First-principles data

1. CuCl2 (cupric chloride), two-dimensional (2D) nanosheet, in-plane uniaxial ε = -1.2%, ⊥ shortest lattice translation: DFT-PBEsol maximum spin magnetic moment on a single atom 0.469 Bohr magnetons, E(ε) − E(0) 0.329 meV/atom, uniaxial stress as force per unit width (positive for tension) -0.143 N/m
2. Pb2CdS2Se (space group Imm2, orthorhombic): DFT-HSE06 theoretical Eg^dir 1.605 eV, harmonic mean of the directional hole effective masses 0.253 m_e
3. Mn2Co3Pt2Ni (space group I-4m2): DFT-HSE06 (remark: doubtful: it includes the strain energy of another functional's geometry) formation energy from the elements -0.20 eV atom⁻¹
4. YInCO (space group P63mc, hexagonal): DFT-r2SCAN onset energy of strong light absorption (abs. coeff. 10/μm) 3.089 eV, reflectivity R(λ = 589 nm) 25.44 %, index of refraction n for 589 nm light 3.031, extinction coefficient k at 589 nm 0.102, index of refraction n for 193 nm light 2.350, extinction coefficient k at 193 nm 1.642
5. V4MoSi3 (space group I4/mcm, tetragonal): SevenNet-l3i5 (machine-learned potential) bulk modulus 201 GPa
6. C11b Cr2Al (space group I4/mmm, tetragonal): optB88-vdW mean atomic volume 12.5 Å³/atom
7. SrCuAsF (space group P4/nmm, tetragonal): DFT-PBEsol (remark: without LO-TO splitting) highest-frequency Γ mode without LO–TO splitting 289 1/cm
8. C12H4N2S2 (space group P-1, triclinic): vdW-DF-cx (remark: doubtful: it includes the strain energy of another functional's geometry) formation energy from the elements 0.32 eV atom⁻¹
9. HfZrO2Se2 (space group Pmm2): GW (G₀W₀@PBE) theoretical band gap 1.62 eV
10. Ta8Ge (space group I4/mmm, tetragonal), in the Ta8Sn lattice: DFT-r2SCAN theoretical band gap 0.00 eV
11. Na2BaSrB2O6 (space group Cm, monoclinic), under biaxial strain of +2% in the (100) plane, other dimensions fixed: DFT-PBEsol theoretical band gap 3.60 eV
12. Cs2PdTe2 (space group Immm, orthorhombic): WC formation energy from the elements -0.91 eV atom⁻¹
13. high-pressure clinoenstatite (magnesium metasilicate) (space group C2/c, monoclinic), under biaxial strain of +2% in the (100) plane, other dimensions fixed: DFT-r2SCAN median photon energy of the optical transitions 13.38 eV, E(ε) − E(0) 6.868 meV/atom, mean in-plane stress σ∥ (positive = tensile) 5.634 GPa
14. K6Fe2O5 (space group Cm, monoclinic): DFT-r2SCAN magnetization M 0.00 μB/atom
15. rock-salt TiC (space group Fm-3m): DFT (LDA) theoretical band gap 0.00 eV
16. MgCdHg2Se4 (space group R3m, rhombohedral): DFT-r2SCAN formation energy from the elements -0.67 eV atom⁻¹
17. YTiNi (space group Pnma): SevenNet-l3i5 (machine-learned potential) (remark: doubtful: it relaxed to a cell whose proportions differ from the given one's by over 8%) mean atomic volume 19.4 Å³/atom
18. Na3PS4 (sodium tetrathiophosphate) (space group Pmn21, orthorhombic): DFT-HSE06 theoretical band gap 4.05 eV [experiment: Na3PS4 (P-421c): band gap 4.05 eV (powder, UV-vis diffuse reflectance)]
19. Hg3SnSe3Te (space group Amm2): DFT-r2SCAN D(E) averaged from about 0.2 eV below to about 0.2 eV above EF 0.258 states/eV per atom
20. SrScAgTe3 (space group C2/m, monoclinic): DFT-PBEsol Voigt–Reuss–Hill shear modulus 21.88 GPa, aggregate Young's modulus Y (VRH) 56.65 GPa, energy relative to the P21/m phase 57.09 meV/atom, polycrystalline Poisson's ratio ν (Hill average) 0.295, polycrystalline longitudinal elastic wave velocity vl 3.541 km/s
21. Ag3Ru4 (space group R-3m, rhombohedral), biaxially strained by +1% in the (0001) plane: PET-MAD-S 1.6 (machine-learned potential) mean atomic volume 15.3 Å³/atom
22. Ga2Al3As5 (space group Cm, monoclinic): GFN1-xTB (tight binding) bulk modulus 62 GPa
23. Ta2TiGe3C6 (space group P3m1): PET-MAD-S 1.6 (machine-learned potential) (remark: without LO-TO splitting) highest-frequency Γ mode without LO–TO splitting 757 1/cm
24. LiCu3 (space group Pm-3m, cubic): rev-vdW-DF2 D(E) averaged from about 0.2 eV below to about 0.2 eV above EF 0.323 states/eV per atom, average vF 7.908 10⁵ m/s, Voigt–Reuss–Hill shear modulus 38.39 GPa, aggregate Young's modulus Y (VRH) 101.8 GPa, c11 123.1 GPa, c12 84.60 GPa